Computed values

Crystal; Symmetry; Case; Functional; Remark; Result; measured
ZrRhNiCu; Pmmm; -; SG4; -; "DOS within ~0.2 eV of EF 0.315 states/eV per atom; ⟨vF⟩ 2.904 10⁵ m/s"; -
Ta₃V₂W; Cmmm; -; hybrid DFT (HSE06); -; DOS within ~0.2 eV of EF 0.978 states/eV per atom; -
ThCr2Si2-type LaCo₂P₂; I4/mmm; -; MN15-L; -; magnetization M 0.5 μB/atom; net moment 0.184 μB/atom (at 2 K, from Arrott plots of the magnetisation, on a single crystal)
LaHg₃Al; I4mm; -; DFT (r2SCAN); -; average volume per atom 24 Å3/atom; -
Ta₃NbRh₄; I4/mmm; -; PET-OMat-S (machine-learned potential); -; compression modulus 223 GPa; -
Ta₈Pd; I4/mmm; under an applied pressure of 3 GPa; DFT-PBEsol; without LO-TO splitting; highest optical phonon frequency at Γ 180 cm⁻¹; -
delafossite silver aluminum oxide; R3̄m; -; PET-OMat-S+D3(BJ) (machine-learned potential); -; average volume per atom 11 Å3/atom; AgAlO2 (P63/mmc): volume 11.09 Å³/atom (diffraction)
Cs₂SrZnBr₆; Fm3̄m; -; DFT-PBEsol; -; calculated minimum direct band gap 2.959 eV; -
ScAgZnAl; F-43m; -; PBEsol+SOC; -; "DOS within ~0.2 eV of EF 0.303 states/eV per atom; ⟨vF⟩ 7.906 10⁵ m/s"; -
LaAuZnP₂; P3m1; -; DFT (r2SCAN); -; enthalpy of formation -0.9 eV/atom; -
BaMg₂In₂; I4/mmm; -; HSE12s; -; DOS within ~0.2 eV of EF 0.472 states/eV per atom; -
Ti₃WPd₂; Cmmm; under an applied pressure of 4.5 GPa; DFT (LDA); -; DOS within ~0.2 eV of EF 0.898 states/eV per atom; -
MgSiSb2; I-42d; -; r2SCAN+rVV10; -; average volume per atom 30 Å3/atom; -
Ga₄NP₃; Pmm2; -; hybrid DFT (HSE06); -; lowest Γ-point phonon frequency excluding acoustic modes (imaginary reported as negative) 96.13 cm⁻¹; -
Ir₃Rh; P4/mmm; -; hybrid DFT (HSE06); -; average volume per atom 14 Å3/atom; -
Hf₄PbSiAs₆; I4̄2m; -; rMS-RPBEl; -; enthalpy of formation -0.6 eV/atom; -
LaYV₂O₈; I4̄m2; -; DFT-PBEsol; -; compression modulus 125 GPa; -
BeB2C2; Pnnm; -; r2SCAN+rVV10; -; calculated minimum direct band gap 2.083 eV; -
CuAg₂Sn; I4/mmm; -; hybrid DFT (HSE06); -; average volume per atom 18 Å3/atom; -
shandite-type Ni₃In₂Se₂; -; (112̄0) in-plane biaxial strain of -2.25%; DFT (r2SCAN); -; average volume per atom 17 Å3/atom; -
Fr2PI4Br; I4mm; -; hybrid DFT (HSE06); -; average volume per atom 50 Å3/atom; -
Ba₂SrInC; P4/mmm; -; DFT-PBEsol; -; c-axis resistivity–mean free path product 12.94 10⁻¹⁶ Ω m²; -
Ag₂HgGeSe₃Te; Cm; under an applied pressure of 4 GPa; r2SCAN+SOC; -; average volume per atom 25 Å3/atom; -
Mg₄AgAl; I422; -; DFT (r2SCAN); doubtful: the k-mesh, or the interpolation on it, may be too coarse; "length of lattice vector a 6.776 angstrom; c-axis lattice parameter 5.387 angstrom"; -